| Formula | Symmetry | Case | Theory | V/N [Å³/atom] | experiment |
|---|---|---|---|---|---|
| cubic Ti<sub>3</sub>V<sub>10</sub>O<sub>16</sub> | Pm-3n, No. 223 | - | r²SCAN+U | 10.2 | - |
| monoclinic LaTiSbS<sub>6</sub> | P2<sub>1</sub>/m, No. 11 | ISPIN = 1 | r²SCAN+rVV10 | 23.2 | - |
| rhombohedral NdHfAl<sub>2</sub> | R-3m, No. 166 | - | r2SCAN meta-GGA | 21.8 | - |
| TiH | Fm-3m | - | r2SCAN meta-GGA | 9.1 | - |
| Cu3Ga2Sb3 | P3 | - | r²SCAN+rVV10 | 21.9 | - |
| cubic La<sub>2</sub>MgAl | Fm-3m, No. 225 | - | r2SCAN meta-GGA | 29.2 | - |
| rutile titanium dioxide | P4<sub>2</sub>/mnm, No. 136 | - | r²SCAN+rVV10 | 10.3 | volume 10.41 Å³/atom (diffraction) |
| monoclinic Sm<sub>4</sub>EuNi<sub>3</sub>C | P2<sub>1</sub>/m, No. 11 | - | r2SCAN meta-GGA | 22.6 | - |